crystal & space group & method & computed smallest valence-to-conduction band separation at the same k-point [eV] & experiment \\
\hline
orthorhombic antimony selenide & Pnma, No. 62 & HSE06 & 1.44 & smallest direct gap = 1.22 eV \\
HgCd4Te5 & I-4 & r²SCAN & 0.81 & HgCd4Te5 (alloy, F-43m): band gap = 1.05 eV (300 K, optical transmission) \\